Simulation summary

According to DD-r2SCANH, monoclinic Sr2ZnCdO2Se2 in Cm has a theoretical band gap of 3.50 eV.
At the DFT-HSE06 level, tetragonal AuNiSn4 in P4/mmm shows a theoretical band gap of 0.00 eV.
At the EAM (force field) level, monoclinic Ti2CuAl3 in P2/m (remark: doubtful: it relaxed to a cell whose proportions differ from the given one's by over 8%) shows a highest zone-centre vibration of the computed cell of 322.9 cm⁻¹.
According to DFT-PBEsol, trigonal Ga3NPSb in P3m1 has an elastic constant C33 of 155.1 GPa, an elastic constant C44 of 30.01 GPa, a Poisson's ratio (Hill average) of 0.314, a longitudinal speed of sound in a polycrystal of 4.722 km/s, a transverse speed of sound in a polycrystal of 2.459 km/s and an elastic Debye temperature of 304.2 K.
At the vdW-DF level, rhombohedral Na2MgSnBr6 in R3 shows a volume of 32.2 Å³ per atom.
At the HISS level, triclinic Rb3Cr3Se2S4 in P1 shows a magnetic moment of 0.75 μB per atom.
At the DFT-HSE06 level, TiNbB4 in Pmmm (1 + 1 superlattice) shows a density of states within about 0.4 eV of the Fermi level of 0.206 states/eV per atom.
At the DFT-PBEsol level, monoclinic Au2CaSnSe2Te2 in C2 shows a hole mass (harmonic mean over directions) of 0.499 m_e, a shear modulus (Hill average) of 8.85 GPa, a Young's modulus (Hill average) of 23.17 GPa, a Poisson's ratio (Hill average) of 0.308, a longitudinal speed of sound in a polycrystal of 2.139 km/s and a transverse speed of sound in a polycrystal of 1.126 km/s.
At the HSE12 level, hexagonal BaCuSi in P-6m2 shows a density of states within about 0.2 eV of the Fermi level of 0.347 states/eV per atom and a mean Fermi velocity of 7.231 10⁵ m/s.
According to DFT-PBEsol, orthorhombic Ta2O5 in Cmmm ([001]–[100] shear strain: +3%) has a theoretical band gap of 2.09 eV. When unstrained Ta2O5 (phase not stated) is measured, the band gap is 4.0 eV.
According to DFT-HSE06, orthorhombic W2InGaO8 in Imm2 (pressurized to 6 GPa) has a theoretical band gap of 0.00 eV.
At the DFT-HSE06 level, KAgF2 in R-3m shows a theoretical band gap of 4.14 eV.
At the DFT-HSE06 level, Cs6Br5Cl in P-62m shows a theoretical band gap of 5.46 eV.
According to PET-MAD-S 1.6 (machine-learned potential), monoclinic CuAlGaS3Br in Cm has a volume of 21.5 Å³ per atom.
At the DFT-HSE06 level, Pb2MnTeO6 in Fm-3m (on the lattice of Ba2MnTeO6) shows a theoretical band gap of 2.55 eV.
At the optB88-vdW level, monoclinic MnSnS4 in P2/m shows a density of states within about 0.2 eV of the Fermi level of 0.148 states/eV per atom, a spin polarisation near the Fermi level of -9.24 % and a largest spin moment on one atom of 2.875 μB.
At the DFT (LDA) level, trigonal MgZn2O3 in P3m1 (under biaxial strain of +1.5% in the (0001) plane) shows a theoretical smallest direct gap of 1.213 eV. When MgZn2O3 (alloy, P63mc) is measured, the band gap is 3.99 eV (film, optical transmission).
According to DFT-HSE06, YAu5As in P4/mmm has a density of states within about 0.2 eV of the Fermi level of 0.368 states/eV per atom.
According to EAM (force field), tetragonal MoPd3 in I4/mmm (remark: without LO-TO splitting) has a highest zone-center phonon of 202 cm⁻¹.
At the DFT-r2SCAN level, MgScCu2 in Immm shows a volume of 16.0 Å³ per atom.
According to DFT-HSE06, tetragonal Ba2In in I4/mcm has a formation energy of -0.32 eV per atom.
According to DFT-PBEsol, trigonal Hf2Ti2P in P-3m1 (remark: without LO-TO splitting) has a highest zone-center phonon of 392 cm⁻¹.
According to DFT-r2SCAN, ZrRu4Zn2Ge in P4/mmm has a density of states within about 0.2 eV of the Fermi level of 0.901 states/eV per atom.
According to AM05, monoclinic In10PN in P2/m (remark: doubtful: the cells may differ in a second way, such as a distortion that only some of them made, so their differences needn't come from the stated change) has a density of states within about 0.4 eV of the Fermi level of 0.349 states/eV per atom.
According to DFT-HSE06, triclinic CuInSnTe3Se in P1 has a volume of 31.8 Å³ per atom.
At the DFT-PBEsol level, tetragonal ZnNi2AuN in P4/mmm shows a formation energy of -0.03 eV per atom.
According to DFT-r2SCAN, orthorhombic NiTe5 in Cmmm (pressurized to 1.5 GPa) has a density of states within about 0.2 eV of the Fermi level of 0.427 states/eV per atom.
According to vdW-DF-cx, tetragonal TaMn2 in I4/mmm has a volume of 13.0 Å³ per atom. Measurements on TaMn2 (P63/mmc) find a volume of 13.26 Å³/atom (diffraction).
At the DFT-PBEsol level, TiZnAl in P-6m2 shows a formation energy of -0.33 eV per atom.
According to DFT-r2SCAN, monoclinic ScIn2GaN4 in C2/m has a static dielectric constant of 65.6.
According to DFT-r2SCAN, monoclinic K2BaSrI6 in C2/m has a formation energy of -2.03 eV per atom.
According to DFT-r2SCAN, orthorhombic Cu2InGaSe2S2 in Fmm2 has a longest distance from Se to its first shell of neighbours of 2.590 Å.